DFT results

HfZr2N3(001) surface (I4/mmm), 20.6 Å thick by DFT-PBE -> density of states within about 0.2 eV of the Fermi level 0.345 states/eV per atom
WMoIn2As2 (C2/m), (010) surface, 8.3 Å film by optB86b-vdW -> density of states within about 0.2 eV of the Fermi level 0.640 states/eV per atom
CuGaAl(110) surface (F-43m), 6.1 Å thick by DFT (LDA) (remark: doubtful) -> density of states within about 0.2 eV of the Fermi level 0.387 states/eV per atom
NiSi2P3, (010)-oriented film, about 11 Å thick, orientation given in the ordered crystal's axes, with antimony in place of the outermost phosphorus by DFT (LDA) -> density of states within about 0.2 eV of the Fermi level 0.432 states/eV per atom
LuGa3, (111)-oriented film, t ≈ 10 Å, outermost Ga atoms replaced with In by DFT-PBE (remark: doubtful) -> density of states within about 0.2 eV of the Fermi level 0.472 states/eV per atom
hexagonal close-packed Re by DFT-PBE -> density of states within about 0.2 eV of the Fermi level 0.807 states/eV per atom
PdPTe (Cm) by DFT (LDA) -> density of states within about 0.2 eV of the Fermi level 0.425 states/eV per atom, mean Fermi velocity 7.553 10⁵ m/s
rock-salt InN (Fm-3m), (001) surface, 11.6 Å film by DFT-PBEsol -> density of states within about 0.2 eV of the Fermi level 0.156 states/eV per atom
half-Heusler MnPtSb by DFT (LDA) -> density of states within about 0.2 eV of the Fermi level 0.247 states/eV per atom, mean Fermi velocity 8.084 10⁵ m/s, spin polarisation near the Fermi level 95.53 %, largest spin moment on one atom 3.767 μB [lab value: ordered moment 4.02 μB (for Mn, XMCD sum rules)]
HfTiSi2, (100) film, about 7 Å thick (on the ordered crystal's own axes), with Nb for the outermost Ti by DFT-PBE -> density of states within about 0.2 eV of the Fermi level 0.668 states/eV per atom
MgAl4 (P-1) by DFT (LDA) -> density of states within about 0.2 eV of the Fermi level 0.379 states/eV per atom
TiVS4 (P2/m), two-dimensional crystal, 1L by PBE+D3(BJ) -> density of states within about 0.2 eV of the Fermi level 0.560 states/eV per atom
FeCoP(001) surface (Pnma), 6.5 Å thick by DFT-PBEsol -> density of states within about 0.2 eV of the Fermi level 0.832 states/eV per atom, spin polarisation near the Fermi level -42.70 %, largest spin moment on one atom 2.025 μB
Ti2AgIn(110) surface (P4mm), 9.3 Å thick by revPBE -> density of states within about 0.2 eV of the Fermi level 1.170 states/eV per atom
PbTi3 (P63/mmc), (0001) surface, 9.4 Å film by DFT (LDA) -> density of states within about 0.2 eV of the Fermi level 1.530 states/eV per atom
ZnAuGe2 (Pmn21) by DFT-PBE -> density of states within about 0.2 eV of the Fermi level 0.408 states/eV per atom